Calculated properties

Zn4KP3 (11-20) [R-3m, rhombohedral], d_slab = 6.0 Å
functional: MACE-MPA-0+D3(BJ) (machine-learned potential)
surface energy: 0.8 J/m²

AlNi2Pt3 (010) [Cmmm, orthorhombic], d_slab = 17.4 Å
functional: PBEsol
work function: 5.2 eV

Sn4Ti6Hf [R-3m, rhombohedral]
functional: HSE06
remark: doubtful: it includes the strain energy of another functional's geometry
formation energy: -0.4 eV per atom

Al2V2O7 [C2/c], neutral O vacancy (site 2 of 4), 44-atom cell, from the pure elements
functional: PBEsol
remark: doubtful
formation energy: 6.7 eV

Zn3Hg3SeS3Te2 [Cm, monoclinic]
functional: PET-OMat-S (machine-learned potential)
volume: 27 Å³ per atom

Hg3CdMgS5 [R3m, rhombohedral], Br_S (next to 1 Cd and 3 Hg), site fraction 1/20
functional: LDA
remark: doubtful: it includes the strain energy of another functional's geometry
substitution energy: 0.0 eV

In2Ag2GeO6 [C2/m, monoclinic]
functional: r²SCAN
volume: 15 Å³ per atom

ZnPt2ScLa (100) [I-4m2, tetragonal], d_slab = 8.1 Å
functional: r²SCAN
mean distance to the nearest neighbour: 2.690 Å
distance between the film's outermost nuclei: 6.393 Å
shortest distance between two atoms: 2.561 Å

cubic Laves phase Co2Yb, Ti_Yb, 12.5% Ti doping
functional: r²SCAN
remark: doubtful; 4f moments left out
density of states within about 0.4 eV of the Fermi level: 0.844 states/eV per atom
spin polarisation near the Fermi level: -69.37 %
net spin moment of the cell: 20.07 μB
largest spin moment on one atom: 1.611 μB

CaYO2Cl [C2/m], S substituting for Cl, 1 in 6
functional: GW (G₀W₀@r2SCAN)
calculated widest gap near the Fermi level: 3.519 eV
calculated gap between filled and empty levels: 2.065 eV

Fe3PuB2 [P6/mmm, hexagonal]
functional: LDA
density of states within about 0.4 eV of the Fermi level: 1.299 states/eV per atom
spin polarisation near the Fermi level: 59.18 %
largest spin moment on one atom: 3.828 μB

Mg2GeSiO6 [P21/c], (010) surface, 5.0 Å film
functional: PBEsol+D3(BJ)
remark: doubtful: it includes the strain energy of another functional's geometry
surface energy: 1.9 J/m²

ZnAcPO (100) [P4/nmm, tetragonal], d_slab = 6.1 Å
functional: mBEEF
ionization energy: 4.0 eV

TiPdGe [P31m], Zr substituting for Ti, 1 in 9
functional: PBEsol
density of states within about 0.4 eV of the Fermi level: 0.625 states/eV per atom

Fe5Mn2 (100) [P-1, triclinic], d_slab = 8.7 Å
functional: PBEsol
magnetic moment: 2.0 μB per atom

Co6Ru (10-11) [R-3, rhombohedral], d_slab = 8.3 Å
functional: r2SCAN+rVV10
density of states within about 0.2 eV of the Fermi level: 0.819 states/eV per atom
spin polarisation near the Fermi level: -67.02 %
largest spin moment on one atom: 2.191 μB

WInTl2O3F3 [R3, rhombohedral]
functional: r2SCANh
onset of strong absorption (10 per μm): 3.663 eV
reflectance at 589 nm: 13.53 %
refractive index at 589 nm: 2.163
extinction coefficient at 589 nm: 0.000
refractive index at 193 nm: 1.910
extinction coefficient at 193 nm: 1.106

CrV4Ti [C2/m, monoclinic]
functional: optB88-vdW
remark: doubtful: it includes the strain energy of another functional's geometry
formation energy: 0.0 eV per atom

Pd8Pt4Ba [C2/m, monoclinic], Pd_i×, supercell size: 26 atoms, reference: pure elements
functional: MACE-MPA-0 (machine-learned potential)
formation energy: 1.6 eV

Sn3S4Se2, S_Se× in a sheet, periodic cell with 36 atoms
functional: HSE06
remark: doubtful
electron affinity: 4.9 eV

TiTa2W2Mo4 [C2/m], (100) surface, 19.2 Å film
functional: vdW-DF
work function: 3.9 eV

PdSrSb (100) [I4_1md, tetragonal], d_slab = 11.2 Å
functional: LDA
density of states within about 0.2 eV of the Fermi level: 0.524 states/eV per atom

AlCo4Nb [F-43m, cubic]
functional: HSE06
density of states within about 0.4 eV of the Fermi level: 0.254 states/eV per atom
spin polarisation near the Fermi level: -28.15 %
largest spin moment on one atom: 1.972 μB

Ga2AlN3 [P31m], neutral Ga vacancy (site 2 of 2), 36-atom cell
functional: r2SCAN+D3(BJ)-ATM
net spin moment of the cell: 3 μB
largest spin moment on one atom: 0.597 μB

VGe2 [I4/mmm], (100) surface, 4.9 Å film
functional: r²SCAN
work function: 4.7 eV

Sr2GeSe4 [Ama2, orthorhombic], I_Se (3-fold site), site fraction 1/16
functional: LDA
remark: doubtful: the moment doesn't fit the electron count, so bands are partly filled on this k-mesh
calculated widest gap near the Fermi level: 1.113 eV
calculated gap between filled and empty levels: 0.000 eV
experiment: undoped Sr2GeSe4 (Ama2): band gap = 2.0 eV (optical)

AlIn5P5As [Pm, monoclinic], Zn_In (site 1 of 5), site fraction 1/20
functional: HSE06
calculated widest gap near the Fermi level: 1.462 eV
calculated gap between filled and empty levels: 0.000 eV

InNi5Te [P4/mmm, tetragonal], H_i×, periodic cell with 28 atoms
functional: PBEsol
density of states within about 0.4 eV of the Fermi level: 0.611 states/eV per atom

CdBeSe2 [I-42d, tetragonal]
functional: PBEsol
lowest optical phonon at the zone centre (negative if imaginary): 57.75 cm⁻¹

RuNb2Ta2 (110) [I4/mmm, tetragonal], d_slab = 9.0 Å
functional: PBEsol
work function: 4.6 eV

Co3Si [P63/mmc], As substituting for Co, 1 in 18
functional: SG4
density of states within about 0.4 eV of the Fermi level: 1.242 states/eV per atom

PdPtFe2SiGe [P4mm, tetragonal]
functional: PBEsol
density of states within about 0.4 eV of the Fermi level: 0.703 states/eV per atom
spin polarisation near the Fermi level: -66.37 %
largest spin moment on one atom: 1.846 μB